Simulation summary

compound, space group, case, experiment, theory, result
Lu₂OSeF₂, "R-3m, #166", biaxially strained by -2% in the (11-20) plane, -, HSE06, theoretical E_g^dir 3.910 eV
MgHfF₆, "Fm-3m, #225", -, -, HISS, theoretical E_g^dir 10.86 eV
ordered Ge₀.₂₅Si₀.₇₅, "P-3m1, #164", -, -, LDA, theoretical E_g^dir 0.629 eV
InAlPAs, P3m1, at 2 GPa, -, DD-r2SCANH, theoretical E_g^dir 2.349 eV
ordered Mg₀.₂₅Hg₀.₇₅Te, "P-43m, #215", -, -, M06-SX, theoretical E_g^dir 0.876 eV
MgHg2Zn3O6, P3m1, -, -, HSE06, theoretical E_g^dir 0.839 eV; reciprocal of the direction-averaged inverse hole effective mass 0.936 m_e
CsRb2KS2, P-4m2, +1.2% uniaxial strain along [100], -, PBEsol, theoretical E_g^dir 2.051 eV
CsLiTeCl₆, "P312, #149", at a pressure of 8 GPa, -, r²SCAN, theoretical E_g^dir 2.515 eV
CdZn2In2O6, R3m, at 5 GPa, -, N12, theoretical E_g^dir 0.909 eV
MgTlAsCl₆, "P312, #149", at the lattice parameters of MgTlSbCl₆, -, HSE06, theoretical E_g^dir 4.213 eV
LiTlHfF₆, "P312, #149", -, -, r²SCAN, theoretical E_g^dir 6.135 eV
InAl4N5, I-4, -, "Al0.8In0.2N (alloy, P63mc): band gap 4.24 eV (film, along c, 300 K, spectroscopic ellipsometry)", HSE06, theoretical E_g^dir 4.132 eV
Cu2CdSiSTe2Se, Cm, +2.4% shear strain between [100] and [010], -, GW (G0W0 from HSE06), theoretical E_g^dir 1.282 eV
Ca₂TeCl₂, "P-3m1, #164", -, -, HSEsol, theoretical E_g^dir 3.929 eV
K₂TeBr₄I₂, "I4/m, #87", at the lattice parameters of Rb₂TeBr₄I₂, -, HSE06, theoretical E_g^dir 2.887 eV
C₅P₄, "R3c, #161", -, -, HSE06+D3(BJ), theoretical E_g^dir 3.521 eV